Calculated properties

karrooite (Ti2MgO5); LDA (remark: doubtful: it includes the strain energy of another functional's geometry); ΔEf -3.40 eV/atom [lab value: formation enthalpy = -2508 kJ/mol (powder, 298 K, quoted from thermochemical tables)]
rhombohedral Al4C3, -1.5% strain along the [1-100] axis, no transverse cell relaxation; MGGAC; calculated band-gap energy 1.92 eV [lab value: unstrained Al4C3 (R-3m): band gap = 3.0 eV (approximate value)]